{"compound": "Al2ZrHf3", "space_group": "P-3m1, No. 164", "method": "GGA-PBEsol", "bulk modulus [GPa]": 116}
{"compound": "Ga2InAg3Te6", "space_group": "C2, No. 5", "method": "SevenNet-0 (machine-learned potential)", "bulk modulus [GPa]": 37}
{"compound": "Ra3Sr3Se2O4", "space_group": "P-1", "method": "GGA-PBEsol", "bulk modulus [GPa]": 30}
{"compound": "Sn8CoFe3", "space_group": "P422, No. 89", "method": "PET-OMat-S (machine-learned potential)", "remark": "not the ground state", "bulk modulus [GPa]": 75}
{"compound": "V4GeTe8", "space_group": "F-43m, No. 216", "method": "SevenNet-l3i5 (machine-learned potential)", "bulk modulus [GPa]": 44}
{"compound": "SnMn3Ge2", "space_group": "P6/mmm, No. 191", "method": "SevenNet-l3i5 (machine-learned potential)", "bulk modulus [GPa]": 81}
{"compound": "Nb5TiSb2", "space_group": "P-4m2, No. 115", "method": "MACE-MPA-0 (machine-learned potential)", "bulk modulus [GPa]": 183}
{"compound": "MoTa5", "space_group": "P-3m1, No. 164", "method": "SevenNet-0 (machine-learned potential)", "bulk modulus [GPa]": 204}
{"compound": "beta-gallium mononitride", "method": "GGA-PBEsol", "bulk modulus [GPa]": 188, "measured": "GaN (P63mc): bulk modulus 210 GPa (isotropic average of measured elastic constants)"}
{"compound": "AlGaSTeSe", "space_group": "P1, No. 1", "method": "GGA-PBEsol", "bulk modulus [GPa]": 29}
{"compound": "ZrNbSe4", "space_group": "I-4m2", "method": "PET-OMAD-S (machine-learned potential)", "bulk modulus [GPa]": 56}
{"compound": "MgSiPSb", "space_group": "I212121, No. 24", "method": "MACE-MPA-0+D3(BJ) (machine-learned potential)", "bulk modulus [GPa]": 63}
{"compound": "Al3PNSb", "space_group": "P3m1, No. 156", "method": "PET-OMAD-S (machine-learned potential)", "bulk modulus [GPa]": 73}
{"compound": "PbSnK4Se2Te2", "space_group": "Pm, No. 6", "method": "GGA-PBEsol", "bulk modulus [GPa]": 14}
{"compound": "Sn4NiRu", "space_group": "R-3m, No. 166", "method": "PET-OMat-S (machine-learned potential)", "bulk modulus [GPa]": 83}
{"compound": "Cd3SbBr2Cl", "space_group": "Pm, No. 6", "method": "GGA-PBEsol", "bulk modulus [GPa]": 14}
{"compound": "IrRuHfSi2", "space_group": "I-4m2, No. 119", "method": "HISS", "bulk modulus [GPa]": 237}
{"compound": "Mn5Ir", "space_group": "C2/m", "method": "GGA-PBEsol", "remark": "not the ground state", "bulk modulus [GPa]": 267}
{"compound": "CsK2OBr", "space_group": "P4/mmm, No. 123", "method": "r²SCAN", "bulk modulus [GPa]": 20}
{"compound": "Cu2SrMg", "space_group": "P63/mmc, No. 194", "method": "PET-OMat-S (machine-learned potential)", "bulk modulus [GPa]": 37}
{"compound": "Ag3SF", "space_group": "R3", "method": "PBEsol+D3", "bulk modulus [GPa]": 69}
{"compound": "PdRh2Zr", "space_group": "P4/mmm, No. 123", "method": "PET-OMAD-S (machine-learned potential)", "bulk modulus [GPa]": 203}
{"compound": "CaGeIn4Se8", "space_group": "R3m, No. 160", "method": "GGA-PBEsol", "bulk modulus [GPa]": 50}
{"compound": "Ca2SiGeO6", "space_group": "Fm-3m, No. 225", "method": "MACE-MPA-0 (machine-learned potential)", "bulk modulus [GPa]": 179}
{"compound": "FeVP", "space_group": "P63/mmc, No. 194", "method": "PET-OMat-S (machine-learned potential)", "bulk modulus [GPa]": 223}
{"compound": "ilmenite-type magnesium metagermanate", "space_group": "R-3, No. 148", "method": "PET-OMAD-S (machine-learned potential)", "bulk modulus [GPa]": 174, "measured": "bulk modulus 195 GPa (ilmenite, diamond-anvil powder XRD)"}
{"compound": "SnCdAsSb", "space_group": "I212121, No. 24", "method": "r²SCAN", "bulk modulus [GPa]": 48}
{"compound": "Zn4FeMn", "space_group": "P4/mmm, No. 123", "method": "GGA-PBEsol", "bulk modulus [GPa]": 122}
{"compound": "Al3GaAsP2Sb", "space_group": "Amm2, No. 38", "method": "GGA-PBEsol", "bulk modulus [GPa]": 71}
{"compound": "Mn2GeSe4", "space_group": "Cmmm, No. 65", "method": "MACE-MPA-0 (machine-learned potential)", "remark": "not the ground state", "bulk modulus [GPa]": 49}
{"compound": "TiZrHfSe6", "space_group": "P312, No. 149", "method": "HSE06+D3(BJ)", "bulk modulus [GPa]": 45}
{"compound": "PdOsLa2", "space_group": "Amm2, No. 38", "method": "GGA-PBEsol", "remark": "doubtful: it relaxed to a cell whose proportions differ from the given one's by over 8%", "bulk modulus [GPa]": 83}